{"formula": "SnBi2Se4", "sg": "R3m", "xc": "r2SCAN", "formation enthalpy [eV/atom]": -0.41}
{"formula": "D019 Fe3Sn", "sg": "P63/mmc", "xc": "phonons alone in PBEsol, with the spins held in order, at 300 K", "phonon-limited electrical resistivity at 300 K [μΩ-cm]": 21.10, "phonon-limited electron mean free path at 300 K [nm]": 7.6}
{"formula": "GeF3", "sg": "P2_1/m", "xc": "PBE0", "theoretical lowest direct bandgap [eV]": 6.55, "crystal density [g/cm3]": 3.22}
{"formula": "PbHfO3", "sg": "Ima2", "xc": "HSE06", "theoretical lowest direct bandgap [eV]": 3.90, "measured": "PbHfO3 (perovskite, Pbam): band gap 3.4 eV (optical measurement)"}
{"formula": "Li2MgIn", "sg": "F-43m", "xc": "r2SCAN", "minimum plasma energy over polarizations [eV]": 6.28, "α_sol (flat surface) [%]": 33, "plasmonic quality factor −ε_1/ε_2 at 250 nm": 2.08, "reflectance at 250 nm [%]": 72, "visible light transmission (VLT) at 10 nm film thickness [%]": 23, "difference in %R between polarizations (λ = 250 nm) [points]": 0}
{"formula": "NaSbP2O8", "sg": "R-3", "xc": "r2SCAN", "magnetization M [Bohr magnetons per atom]": 0.00}
{"formula": "barium thorate", "sg": "Pnma", "xc": "r2SCAN", "remark": "without LO-TO splitting", "highest Γ-point phonon frequency [cm-1]": 684}
{"formula": "GaCuK2P2", "sg": "Pmma", "xc": "r2SCAN+rVV10", "mean atomic volume [Å3/atom]": 23.2}
{"formula": "W4PrNa5O16", "sg": "I4_1/a", "xc": "r2SCAN", "crystal density [g/cm3]": 5.40, "energy relative to competing phases [meV per atom]": 0}
{"formula": "potassium dichloroiodate", "sg": "P6_3/mmc", "xc": "HSE06", "theoretical bandgap [eV]": 2.65}
{"formula": "tetragonal BTO", "sg": "P4mm", "xc": "r2SCAN", "magnetization M [Bohr magnetons per atom]": 0.00}
{"formula": "Hg6Sb4O5Br8", "sg": "C2/c", "xc": "r2SCAN", "magnetization M [Bohr magnetons per atom]": 0.00}
{"formula": "AlReB", "sg": "Cmcm", "xc": "r2SCAN+rVV10", "magnetization M [Bohr magnetons per atom]": 0.00}
{"formula": "KTaN2", "sg": "Cm", "xc": "r2SCAN", "mean atomic volume [Å3/atom]": 13.8}
{"formula": "GdCaNaF6", "sg": "P3", "xc": "r2SCAN", "formation enthalpy [eV/atom]": -4.06}
{"formula": "RuLaH4", "sg": "Cmcm", "xc": "r2SCAN+rVV10", "magnetization M [Bohr magnetons per atom]": 0.00}
{"formula": "SnLi", "sg": "Pmma", "xc": "r2SCAN+rVV10", "crystal density [g/cm3]": 5.15, "energy relative to competing phases [meV per atom]": 16, "cohesive energy per atom [eV/atom]": 2.87, "N(E_F) [per eV per atom]": 0.27}
{"formula": "BiInMoO6", "sg": "Pca21", "xc": "r2SCAN", "highest longitudinal piezoelectric stress constant [C/m²]": 2.27, "highest longitudinal piezoelectric charge constant [pC/N]": 17.9, "highest longitudinal piezoelectric g constant [mV m/N]": 68.3, "highest piezoelectric charge constant in shear [pC/N]": 40.2, "hydrostatic piezoelectric charge coefficient [pC/N]": 16.5, "highest piezoelectric coupling k² for thickness-longitudinal vibration [%]": 13.6}
{"formula": "CdBr2", "sg": "P63mc", "xc": "an independent-particle absorption spectrum (r2SCAN+rVV10, shifted to HSE06's gap)", "Δn at 589 nm": 0.031, "refractive index at 589 nm": 2.05, "theoretical offset of the absorption edge above E_g [eV]": 0.19, "measured": "CdBr2 (R-3m): refractive index 2.027 (at 589 nm, middle principal value)"}
{"formula": "CuTl3I4", "sg": "I-43m", "xc": "HSE06", "theoretical bandgap [eV]": 2.28}
{"formula": "half-Heusler PtScSb", "case": "element: Sb", "xc": "PBEsol, harmonic", "single-axis r.m.s. vibration amplitude of antimony at 298 K calculated with the PBEsol functional [Å]": 0.068}
{"formula": "InLi2As", "sg": "Fm-3m", "xc": "r2SCAN with spin-orbit coupling", "electronic band gap (r2SCAN meta-GGA, SOC included) [eV]": 0.08, "topological bandgap E_g from r2SCAN [eV]": 0.08}
{"formula": "Sn3Se2Br2", "sg": "P2_1/m", "xc": "r2SCAN+rVV10", "crystal density [g/cm3]": 5.40, "cohesive energy per atom [eV/atom]": 3.28}
{"formula": "KSnAs", "sg": "P63mc", "xc": "r2SCAN, of the electrons alone, at long wavelengths", "refractive index anisotropy (Δn)": 0.666}
{"formula": "ZnFe4Ta2Ge", "sg": "P4/mmm", "xc": "r2SCAN+rVV10", "crystal density [g/cm3]": 11.48, "energy relative to competing phases [meV per atom]": 137, "cohesive energy per atom [eV/atom]": 5.33, "N(E_F) [per eV per atom]": 0.40}
{"formula": "LaRhZn2Al2", "sg": "Cmmm", "xc": "PBEsol", "crystal density [g/cm3]": 6.65, "N(E_F) [per eV per atom]": 0.49}
{"formula": "Hg3SnF6", "sg": "P-1", "xc": "rev-vdW-DF2", "magnetization M [Bohr magnetons per atom]": 0.00}
{"formula": "KNa2Cu3P2", "sg": "R-3m", "case": "temperature: 300, doping: 20", "xc": "a relaxation time of 10 fs in r2SCAN", "peak thermoelectric power factor (PF) for electrons at 300 K with a constant relaxation time of 10 fs [μW/(cm K²)]": 19.1, "peak thermoelectric power factor (PF) for holes at 300 K with a constant relaxation time of 10 fs [μW/(cm K²)]": 6.9}
{"formula": "Ba(N3)2", "sg": "C2/m", "xc": "HSE06", "formation enthalpy [eV/atom]": -0.09, "measured": "Ba(N3)2 (P21/m): formation enthalpy -22.26 kJ/mol (thermochemical measurement)"}
{"formula": "Pd3Ca4H9", "sg": "Immm", "xc": "r2SCAN+rVV10, from the Fermi surface", "average plasma frequency ω_p [eV]": 4.22}
{"formula": "PdGaO2", "sg": "R-3m", "xc": "r2SCAN+rVV10, from the Fermi surface", "average plasma frequency ω_p [eV]": 3.90}
{"formula": "NbBaN2", "sg": "P4/nmm", "xc": "r2SCAN", "mean atomic volume [Å3/atom]": 17.2}